DFT results

formula & space group & system & measured & theory & remark & result \\
\hline
CaPbCl₄ & P4/mmm, No. 123 & - & - & PBEsol & - & elastic Debye temperature θD 200.4 K \\
Be2CuAlTe4 & I-42m & at 4.5 GPa & - & PET-OMat-S (machine-learned potential) & - & volume 24 Å^3/atom \\
K3Bi3Te2SSe3 & Cm & - & - & PET-MAD-S 1.6 (machine-learned potential) & - & polycrystalline transverse sound velocity 1.783 km/s; elastic Debye temperature θD 185.2 K \\
AuCu5Ga2 & I4/mmm & - & - & PBEsol & without LO-TO splitting & top zone-centre optical mode 241 cm-1 \\
Li₄SnSiS₆ & Cm, No. 8 & - & - & SevenNet-0+D3(BJ) (machine-learned potential) & without LO-TO splitting & top zone-centre optical mode 537 cm-1 \\
Ba₂ZrGeO₆ & Fm3̄m, No. 225 & - & - & LDA & - & calculated electronic band gap 3.9 eV \\
CdHg₃Te₄ & Amm2, No. 38 & - & - & PET-MAD-S 1.6 (machine-learned potential) & - & maximum phonon frequency at Γ (simulation cell) 149.5 cm-1; mixing enthalpy with respect to P42/mnm CdTe and P42/mnm HgTe 1.642 meV/atom \\
KNaMg₂As₂ & P4mm, No. 99 & - & - & r2SCAN+D4 & doubtful & mh* (harmonic average over directions) 0.413 m₀ \\
Ge₂N₂O & I4/mmm, No. 139 & - & - & HSE06 & doubtful & calculated minimum direct energy gap 1.736 eV \\
RbMoTeO₆ & P312, No. 149 & - & - & PBEsol & - & formation energy -1.6 eV atom⁻¹ \\
YScCu₂Ga₂ & P3̄m1, No. 164 & - & - & PBEsol & without LO-TO splitting & top zone-centre optical mode 243 cm-1 \\
YRu₂RhB₂ & Cmmm, No. 65 & - & - & M06-SX & - & electronic density of states near the Fermi level (within about 0.2 eV) 0.193 states/eV per atom \\
TaMoNiPt & Pmmm & - & - & PET-OMat-S (machine-learned potential) & - & lowest optical-branch frequency at the BZ center (negative for an imaginary mode) 110.2 cm-1 \\
Ca2PtAuP2 & P-6m2 & +3% biaxial strain in the (001) plane & - & r2SCAN & - & strain component in the direction normal to (001) -2.244 % \\
Mn₂Al & Fmmm, No. 69 & - & - & PBEsol+SOC & - & electronic density of states near the Fermi level (within about 0.4 eV) 0.808 states/eV per atom \\
BaSbAsO₆ & P312, No. 149 & - & - & HSE06 & - & volume 15 Å^3/atom \\
MgCoGe & P4/nmm, No. 129 & +0.75% biaxial strain in the (001) plane & - & HISS & - & volume 15 Å^3/atom \\
SrMnCoP2 & I-4m2 & on the lattice of SrMnIrP2 & - & PBEsol+DMFT & - & maximum PM-phase persistent d-shell moment 0.582 μB; largest unscreened (instantaneous) d-shell local moment 2.063 μB; quasiparticle mass renormalisation 1.454 \\
L21 MnPd₂In & - & at 5 GPa & MnPd2In (Fm-3m) at ambient pressure: ordered moment 4.3 μB (for Mn, by neutron diffraction) & rVV10+SOC & - & electronic density of states near the Fermi level (within about 0.2 eV) 0.489 states/eV per atom; largest atomic spin magnetic moment 3.758 μB; largest absolute orbital contribution to an atom's magnetic moment 0.015 μB \\
AuNiIn & F4̄3m, No. 216 & - & - & PET-OMat-S (machine-learned potential) & - & formation energy 0.1 eV atom⁻¹ \\
Ta₄Mo₃ & P6/mmm, No. 191 & - & - & PET-OMat-S (machine-learned potential) & - & single-crystal elastic constant C44 57.63 GPa; maximum phonon frequency at Γ (simulation cell) 331.3 cm-1; νH 0.346; longitudinal wave speed cL in a polycrystal 4.732 km/s; polycrystalline transverse sound velocity 2.296 km/s; elastic Debye temperature θD 295.1 K \\
Ir₃Ru & P4/mmm, No. 123 & - & - & SevenNet-0 (machine-learned potential) & - & volume 14 Å^3/atom \\
KGaTe₂ & I4̄2d, No. 122 & - & - & PBEsol & - & calculated minimum direct energy gap 1.340 eV \\
Zr₂TaCN & C2, No. 5 & - & - & HSE12s & - & volume 14 Å^3/atom \\